First-principles data

| crystal | symmetry | system | lab value | method | remark | result |
|---|---|---|---|---|---|---|
| NbW2TaSi5 | Cm | - | - | r2SCAN | - | calculated energy gap 0.0 eV |
| Mn₂Se₃ | R3̄ | - | - | HSE06 | - | net magnetic moment μ 0.0 μB per atom |
| lead bromide | P6₃mc | - | PbBr2 (Pnma): band gap 4.1 eV (8 K, two-photon excitation spectroscopy) | PBE0 | - | calculated minimum direct energy gap 4.082 eV |
| YTaBr₇Cl | P1 | - | - | LDA | doubtful: the cell may not be fully relaxed | CBM effective mass 1.46 m_e |
| La₂Mn₂O₃Se₂ | I4/mmm | ferromagnetic order | La2Mn2O3Se2 (I4/mmm): optical gap 1.38 eV (powder, absorption onset) | PBEsol | - | calculated energy gap 0.0 eV |
| Li₄YSbO₆ | C2 | - | - | PBEsol | - | CBM effective mass 0.57 m_e |
| Ag₂P₂S₃Te₃ | Cm | - | - | PBE+D3(BJ) | doubtful: the gap is so narrow that the bands may be inverted | CBM effective mass 0.22 m_e |
| BaPbSn2O6 | P4/mmm | - | - | LAK | doubtful: it includes the strain energy of another functional's geometry | E_f -2.1 eV atom⁻¹ |
| rutile nickel fluoride | P4₂/mnm | -1.2% (001) biaxial strain | unstrained NiF2 (P42/mnm): volume 11.12 Å³/atom (diffraction) | PBE+U | - | cell volume per atom 11 Å³/atom |
| AlBP₂ | P4̄m2 | - | - | PBEsol | - | cell volume per atom 16 Å³/atom |
| HfNbNO₃ | P2₁ | - | - | GW (G₀W₀@PBEsol) | - | calculated energy gap 3.7 eV |
| GeSiC₂ | R3m | - | - | optB88-vdW | - | E_f 0.1 eV atom⁻¹ |
| zirconium diarsenide | Pnma | +1.5% (100) biaxial strain | unstrained ZrAs2 (Pnma): volume 18.87 Å³/atom (diffraction) | PET-OMAD-S (machine-learned potential) | - | cell volume per atom 19 Å³/atom |
| Sn₄S₃Se₅ | Cm | - | - | rev-vdW-DF2 | - | direction-averaged hole mass mh (harmonic mean) 0.823 m_e |
| ZrTi₃O₈ | P4̄m2 | uniaxial strain ∥ [110]: -0.75% | - | rigid-ion Morse (force field) | - | cell volume per atom 12 Å³/atom |
| ReSeTe | R3m | - | - | PBEsol | doubtful: it includes the strain energy of another functional's geometry | E_f 0.2 eV atom⁻¹ |
| cubic dititanium carbide | - | - | - | GFN1-xTB (tight binding) | - | Voigt–Reuss–Hill shear modulus 79.07 GPa; Young's modulus E in the Hill approximation 210.3 GPa; second-order elastic constant C11 303.0 GPa; second-order elastic constant C12 157.6 GPa; second-order elastic constant C44 83.63 GPa |
| 2H-silicon carbide | P6₃mc | initial structure: wurtzite | SiC (F-43m): formation enthalpy -73.1 kJ/mol (give or take 0.033, at 298 K) | PBE+D3 | - | E_f -0.3 eV atom⁻¹ |
| SnGe | Imm2 | - | - | rSCAN | - | E_f 0.1 eV atom⁻¹ |
| beta-tetraphosphorus pentasulfide | - | [100]–[010] shear strain: +5.4% | - | PBE0@PBE | - | calculated minimum direct energy gap 3.815 eV |
| manganese sulfide | P6₃/mmc | P = 2 GPa | MnS (α, Fm-3m) at ambient pressure: ordered moment 5 μB (for Mn, 4.2 K) | rSCAN | - | density of states within about 0.2 eV of the Fermi energy 0.591 states/eV per atom; DOS spin polarization near EF -26.44 %; highest spin magnetic moment among all atomic sites 2.299 μB |
| BaZrO₂I₂ | P4mm | with the lattice vectors of SrZrO₂I₂ | - | PBE | - | CBM effective mass 0.64 m_e |
| TiCoAgAl | P4mm | -3.6% biaxial strain parallel to (001), zero out-of-plane strain | - | PBEsol | - | density of states within about 0.2 eV of the Fermi energy 0.834 states/eV per atom; ⟨vF⟩ 2.568 10⁵ m/s; E(ε) − E(0) 40.28 meV/atom; direction-averaged in-plane stress σip (positive for tension) -13.66 GPa |
| MgCu2O4 | Fd-3m | - | - | r2SCAN | doubtful: it includes the strain energy of another functional's geometry | energy per atom referenced to the I41/a structure 2.67 meV/atom |